First-principles data

[rev-vdW-DF2] CuC4NH3I (P-1) (remark: doubtful): hole effective mass m_h* harmonically averaged over directions = 2.181 m₀
[r²SCAN+D3(BJ)] S (C2221) (remark: doubtful: it relaxed to a cell whose proportions differ from the given one's by over 8%): hole effective mass m_h* harmonically averaged over directions = 0.871 m₀
[r2SCAN meta-GGA] BaAu2SnS4 (I222): hole effective mass m_h* harmonically averaged over directions = 0.604 m₀
[DFT (PBEsol)] LuO2 (C2/m): hole effective mass m_h* harmonically averaged over directions = 2.082 m₀
[r²SCAN+rVV10] VCoSi (R-3m) (remark: doubtful: the gap is so narrow that the bands may be inverted): hole effective mass m_h* harmonically averaged over directions = 1.269 m₀
[r²SCAN+D3(BJ)-ATM] Pd2GeO6 (C2/m), freestanding sheet, 3-layer slab: hole effective mass m_h* harmonically averaged over directions = 2.358 m₀
[rVV10] nickel chloride (NiCl2) (P6_3mc): hole effective mass m_h* harmonically averaged over directions = 1.249 m₀, maximum local spin moment = 1.488 μB; vs expt.: NiCl2 (R-3m): ordered moment = 2.11 μB (for Ni)
[MGGAC] CdAt2 (R-3m) (remark: doubtful): hole effective mass m_h* harmonically averaged over directions = 0.783 m₀
[r2SCAN meta-GGA] SrCd2PbTe4 (P2/m) (remark: doubtful: the gap is so narrow that the bands may be inverted): hole effective mass m_h* harmonically averaged over directions = 0.286 m₀
[HSE06+D3] Ag2CdP2S6 (C2/c), freestanding sheet, 2-layer slab (remark: doubtful): hole effective mass m_h* harmonically averaged over directions = 0.552 m₀
[HISS] MgVI4 (P2/m), freestanding sheet, 1L: hole effective mass m_h* harmonically averaged over directions = 0.963 m₀, maximum local spin moment = 2.838 μB
[r2SCAN meta-GGA] MgAg2TiS4 (I-4): hole effective mass m_h* harmonically averaged over directions = 1.121 m₀, Voigt–Reuss–Hill shear modulus = 12.80 GPa, E_Hill = 35.88 GPa, elastic stiffness constant C11 = 74.41 GPa, elastic stiffness constant C12 = 54.49 GPa, elastic stiffness constant C13 = 54.73 GPa
[HSE06+D3(BJ)] Ca4H2F2BrCl3 (Fmm2) (remark: doubtful): hole effective mass m_h* harmonically averaged over directions = 1.177 m₀
[TASK] Fr3K2AgSbP (R3m) (remark: doubtful): hole effective mass m_h* harmonically averaged over directions = 1.631 m₀
[BLYP] Cd4HgS2Se3 (R3m) (remark: doubtful: the gap is so narrow that the bands may be inverted): hole effective mass m_h* harmonically averaged over directions = 0.126 m₀
[r2SCAN meta-GGA] Ba2AgSbO6 (I4/m) (remark: doubtful): hole effective mass m_h* harmonically averaged over directions = 1.992 m₀